crystal & symmetry & case & method & remark & result & lab value \\
\hline
HfSTe & C2/m & sheet, 1 layer & PBE+D3(BJ) & - & WF 4.89 eV & - \\
hexagonal lanthanum chloride & P63/m, no. 176 & - & SevenNet-0 (machine-learned potential) & - & average volume per atom 27.4 Å³ per atom & - \\
trigonal AuCuSb2 & P-3m1, no. 164 & Pt at the Cu position (Pt_Cu), substitution level 1/9 & DFT (PBE) & doubtful: it includes the strain energy of another functional's geometry & energy of substitution -0.91 eV & - \\
trigonal InGa3S4 & P3m1, no. 156 & Zn at the Ga position (Zn_Ga) (site 1 of 3), substitution level 1/12 & r2SCAN0 & - & calculated HOMO-LUMO energy gap ΔE_HL 0.000 eV & - \\
perovskite barium stannate & - & - & DFT-LDA & - & average volume per atom 13.7 Å³ per atom & volume 13.87 Å³/atom (diffraction) \\
(001)-oriented α-cristobalite germania surface & P41212, no. 92 & 14.4 Å thick & DFT (PBE) & - & EA 5.84 eV & - \\
epsilon-indium monoselenide & - & - & HSEsol & - & calculated smallest valence-to-conduction band gap at the same k-point 0.957 eV & band gap 1.31 eV (4 K, near-band-edge photoluminescence peak) \\
(010)-oriented monoclinic zirconium dioxide surface & P21/c, no. 14 & 7.8 Å thick & PBE0@PBE & - & calculated smallest valence-to-conduction band gap at the same k-point 4.186 eV & bulk ZrO2 (monoclinic, P21/c): smallest direct gap 5.3 eV (electron energy loss spectroscopy) \\
trigonal NaLiSe2 & P3m1, no. 156 & - & revPBE & - & E_form -0.87 eV per atom & - \\
BiSbTe3 & - & I at the Te position (I_Te) (next to 1 Bi and 2 Sb) in a sheet, substitution level 1/12 & DFT (PBE) & - & unit-cell edge length a 4.485 Å; b lattice parameter 7.610 Å; thickness d from the bottommost to the topmost atom 7.583 Å; mean dopant-site bond length (CN = 3) 3.261 Å; per-atom area change ΔA/A_0 3.188 % & - \\
(110)-oriented orthorhombic InGa2P3 surface & Cmc21, no. 36 & 7.7 Å thick & WC & - & EA 3.76 eV & - \\
(0001)-oriented alpha-titanium(III) oxide surface & - & 4.6 Å thick & SevenNet-l3i5 (machine-learned potential) & - & surface energy σ 1.07 J m-2 & - \\
GaAlSb2 & R3m & neutral Ga-on-Al antisite, 28-atom cell & DFT (PBE) & - & average outward displacement of the defect's nearest neighbors -0.004 Å; greatest distance moved by any host atom 0.004 Å & - \\
trigonal MgCdZn4O6 & P3m1, no. 156 & - & DFT (PBEsol) & - & calculated largest energy gap near the Fermi level 0.298 eV; calculated HOMO-LUMO energy gap ΔE_HL 0.298 eV & - \\
W2S3O3 & Fmmm & - & DFT (PBEsol) & - & calculated energy gap 0.00 eV & - \\
monoclinic GaB2N2As & Cm, no. 8 & - & DFT-LDA & - & lowest q = 0 optical phonon frequency ν_opt (minus sign if imaginary) 149.4 cm-1 & - \\
TaB (tantalum monoboride) & - & film with its surfaces parallel to the (001) planes, ~8 Å thick, outermost Ta replaced by Nb & DFT (PBEsol) & - & average nearest-neighbor distance ⟨d_NN⟩ 2.058 Å; thickness d from the bottommost to the topmost atom 6.172 Å; nearest-neighbour separation between a substitutional atom and the host film 2.312 Å & - \\
PtSe2 & - & sheet & GFN1-xTB (tight binding) & - & calculated energy gap 1.03 eV & - \\
triclinic CsKTl2O2 & P-1, no. 2 & neutral Cs self-interstitial (Cs_i), vs. pure elements, 36 atoms/cell & DFT-LDA & doubtful: it includes the strain energy of another functional's geometry & formation energy 0.74 eV & - \\
tetragonal BaLiAgGeSe4 & I-4, no. 82 & neutral Se-on-Ge antisite (Se_Ge), 32-atom supercell & r2SCAN meta-GGA & - & average outward displacement of the defect's nearest neighbors 0.165 Å; greatest distance moved by any host atom 0.176 Å & - \\
rhombohedral LaYAl2O6 & R32, no. 155 & Cd at the Al position (Cd_Al), substitution level 1/8 & HSE06+D3(BJ)-ATM & - & calculated largest energy gap near the Fermi level 5.764 eV; calculated HOMO-LUMO energy gap ΔE_HL 0.000 eV; total magnetic moment per cell 1 μ_B; maximum site-projected spin moment 0.124 μ_B & - \\
tetragonal ZrTaC2 & P4/mmm, no. 123 & - & DFT (PBEsol) & doubtful & DOS near E_F (about ±0.4 eV) 0.285 states/eV per atom; excess enthalpy over a mechanical mixture of Fm-3m ZrC and Fm-3m TaC -5.377 meV atom⁻¹ & - \\
trigonal Co2AlSi2 & P-3m1, no. 164 & - & DFT (PBE) & - & unit-cell edge length a 3.930 Å; c-axis lattice parameter 4.625 Å; crystallographic density D_x 5.396 g/cc; average nearest-neighbor distance ⟨d_NN⟩ 2.290 Å; min. internuclear distance 2.265 Å & - \\
rhombohedral GeBi2Te4 & R-3m, no. 166 & Sb at the Te position (Sb_Te) (3-fold site), substitution level 1/16 & rev-vdW-DF2 & - & energy of substitution 0.71 eV & - \\